- Bi4As2Te3 (space group P-3m1): LDA atomic volume 29.7 Å³/atom
- cubic K3AlF6: HSEsol computed smallest direct gap 8.445 eV
- P2 Pt1 U1 (space group P4/nmm, #129): LDA density of states within about 0.2 eV of the Fermi energy 1.315 states/eV per atom, spin polarisation of the electronic states near the Fermi level 39.61 %, largest single-site spin moment (m_max) 0.486 μ_B
- C1 Cl3 F3 Si1 (space group C2/m, #12), +1.6% uniaxial deformation along [100]: r2SCAN+D3(BJ)-ATM (remark: doubtful) average electron effective mass 2.15 m_0
- SnO2 (space group Fd-3m), -3.6% uniaxial strain along [110]: HSE06 D_calc 5.735 g/cm^3, average nearest-neighbor distance ⟨dNN⟩ 2.076 Å, shortest O–X distance (X in the first shell) 2.067 Å, maximum first-shell bond length around oxygen 2.100 Å, average lateral strain 0.827 %; vs measured: unstrained SnO2 (rutile, P42/mnm): density = 6.85 g/cm³
- Bi1 Se2 (space group C2/m, #12): HSE06+D3 computed smallest direct gap 1.369 eV
- MgLa2Zn3Al4 (space group P-4m2): LDA density of states within about 0.2 eV of the Fermi energy 0.299 states/eV per atom
- Cd6 S5 Te1 (space group R3, #146), +0.5% uniaxial deformation along [1-100]: PBEsol directionally averaged hole effective mass (harmonic mean) 0.352 m_0, elastic strain energy 0.051 meV atom⁻¹, uniaxial stress (tension positive) 0.230 GPa
- WO2 (space group Fm-3m): r2SCAN atomic volume 9.9 Å³/atom; vs measured: WO2 (P21/c): volume = 11.09 Å³/atom (diffraction)
- orthorhombic perovskite MgGeO3: rev-vdW-DF2 heat of formation -2.26 eV atom⁻¹; vs measured: MgGeO3 (phase not stated): formation enthalpy = -1208.3 kJ/mol (298 K)
- ScTaO4 (space group Cmmm), +1% uniaxial strain along [010]: PBEsol a 6.661 Å, lattice constant b 6.920 Å, unit-cell edge length c 3.104 Å, D_calc 6.729 g/cm^3, average nearest-neighbor distance ⟨dNN⟩ 1.998 Å, shortest Sc–X distance (X in the first shell) 2.070 Å
- Ir2 Ti1 V1 Y1 (space group I-4m2, #119): HSE03 atomic volume 18.4 Å³/atom
- Al2 As3 B5 Sb4 (space group R3m, #160): PET-OMAD-S (machine-learned potential) frequency of the lowest Γ-point optical mode (negative values denote imaginary frequencies) 36.58 cm⁻¹
- Rh2Ni4In7Sn (space group Pm), on the lattice of Rh2Pt4In7Sn: PBEsol computed band gap 0.00 eV
- Pb4 Si3 Sn3 (space group Imm2, #44): PET-OMAD-S (machine-learned potential) atomic volume 32.1 Å³/atom
- Mn1 Si1 Zn1 (space group P4/nmm, #129): r2SCAN (remark: not the ground state) magnetic moment per atom 0.72 μ_B/atom
- Ti2Ni3Rh3 (space group R-3m): LDA computed band gap 0.00 eV
- Fe1 In1 Nb1 Ru1 (space group F-43m, #216): PBEsol frequency of the lowest Γ-point optical mode (negative values denote imaginary frequencies) 173.2 cm⁻¹
- Y7Ni2TeSe (space group Imm2), -0.5% uniaxial strain along [001]: SOGGA (remark: doubtful: the average over energy may be far from the value at the Fermi level itself, and can even change the other way) density of states within about 0.4 eV of the Fermi energy 0.936 states/eV per atom
- PbCd2SeTe2 (space group I4/mmm): PBEsol incompressibility 55 GPa
- Au2 Hg1 S3 Se1 Si1 (space group Cm, #8): LDA (remark: doubtful: the gap is so narrow that the bands may be inverted) directionally averaged hole effective mass (harmonic mean) 0.338 m_0
- Ge1 Mn5 (space group R32, #155): MACE-MPA-0 (machine-learned potential) (remark: not the ground state) elastic stiffness c44 37.67 GPa, isotropic Poisson ratio (VRH) 0.335, longitudinal sound velocity vl (polycrystalline) 5.081 km/s, polycrystalline transverse sound velocity 2.533 km/s, Debye temperature from elastic constants 376.5 K
- Ni2 Si3 W1 (space group Pmc2_1, #26), -0.75% biaxial strain parallel to (100): r2SCAN density of states within about 0.4 eV of the Fermi energy 0.224 states/eV per atom, elastic strain energy 1.357 meV atom⁻¹, avg. in-plane stress (+ = tension) -2.205 GPa
- Cu2 Ni1 (space group Cmmm, #65): PBEsol density of states within about 0.2 eV of the Fermi energy 0.666 states/eV per atom
- BiSb3S2Se2Te2 (space group Pm): rev-vdW-DF2 atomic volume 29.1 Å³/atom
- Ba3 O9 Ti2 Zr1 (space group Pmm2, #25), +1% biaxial strain parallel to (010): LDA computed smallest direct gap 2.509 eV
- Bi2 Cd1 S4 (space group R-3m, #166): MS1 average electron effective mass 0.24 m_0
- Cu3 Ni2 (space group Immm, #71), +2% biaxial strain parallel to (100), zero out-of-plane strain: SCAN+rVV10 magnetic moment per atom 0.19 μ_B/atom
- Mo1 Pt2 (space group Immm, #71), external pressure of 8 GPa: r2SCAN a 2.732 Å, lattice constant b 3.926 Å, unit-cell edge length c 8.234 Å, D_calc 18.27 g/cm^3, average nearest-neighbor distance ⟨dNN⟩ 2.707 Å, shortest Mo–X distance (X in the first shell) 2.732 Å; vs measured: Mo1 Pt2 (Immm): a = 2.748, b = 3.915, c = 8.238 Å (diffraction, on the paper's own axes)
- Co1 Si2 Ti2 (space group C2/m, #12): PBEsol atomic volume 13.6 Å³/atom
- Hf2Te3SeCl4 (space group Cm): r2SCAN+D3(BJ) average electron effective mass 0.32 m_0
- Lu4 S4 Te3 (space group C2/m, #12): HSE06 computed band gap 2.07 eV